{"compound": "V5Ge3", "space_group": "#140", "method": "PBEsol", "ΔEf [eV atom⁻¹]": -0.43, "observed": "formation enthalpy = -331.8 kJ/mol (tetragonal, 298 K)"}
{"compound": "InPS4", "space_group": "#82", "method": "vdW-DF-cx", "ΔEf [eV atom⁻¹]": -0.39}
{"compound": "ZrGeTe4", "space_group": "#36", "method": "HSE06, corrected for spin-orbit coupling", "ΔEf [eV atom⁻¹]": -0.62}
{"compound": "BeAlSiO4(OH)", "space_group": "P21/c", "method": "r2SCAN", "ΔEf [eV atom⁻¹]": -2.79, "observed": "formation enthalpy = -2533 kJ/mol (euclase, 298 K)"}
{"compound": "K3SmAs2S8", "space_group": "#15", "method": "optB88-vdW", "ΔEf [eV atom⁻¹]": -1.01}
{"compound": "chalcopyrite AgAlS2", "method": "vdW-DF2", "ΔEf [eV atom⁻¹]": -0.97}
{"compound": "A15-type V3Ge", "method": "RPBE", "ΔEf [eV atom⁻¹]": -0.32, "observed": "formation enthalpy = -141.2 kJ/mol (cubic, 298 K)"}
{"compound": "CrB-type YSi", "method": "LAK", "ΔEf [eV atom⁻¹]": -0.80, "observed": "formation enthalpy = -135 kJ/mol (298 K)"}
{"compound": "chalcopyrite CuAlS2", "method": "B3LYP", "ΔEf [eV atom⁻¹]": -1.11}
{"compound": "WOCl4", "space_group": "#79", "method": "LAK", "ΔEf [eV atom⁻¹]": -1.49, "observed": "formation enthalpy = -671.11 kJ/mol (single crystal, 298.15 K, solution calorimetry)"}
{"compound": "CaI2", "space_group": "P-3m1", "method": "r2SCAN", "ΔEf [eV atom⁻¹]": -1.86, "observed": "formation enthalpy = -127.8 kcal/mol (CdI2 type, 298 K)"}
{"compound": "YNiAl", "space_group": "#189", "method": "PBEsol", "ΔEf [eV atom⁻¹]": -0.61}
{"compound": "Ag2WO4", "space_group": "#34", "method": "HSEsol", "ΔEf [eV atom⁻¹]": -1.28, "observed": "Ag2WO4 (phase not stated): formation enthalpy = -1.37 eV/atom (298 K)"}
{"compound": "LiEuPSe4", "space_group": "#40", "method": "HSEsol", "ΔEf [eV atom⁻¹]": -1.04}
{"compound": "Zr5Pb3", "space_group": "#193", "method": "r2SCAN+rVV10, corrected for spin-orbit coupling", "ΔEf [eV atom⁻¹]": -0.41, "observed": "formation enthalpy = -404.8 kJ/mol (high-temperature direct synthesis calorimetry)"}
{"compound": "Fe2CoGa", "space_group": "F-43m", "method": "revTPSS", "ΔEf [eV atom⁻¹]": -0.19}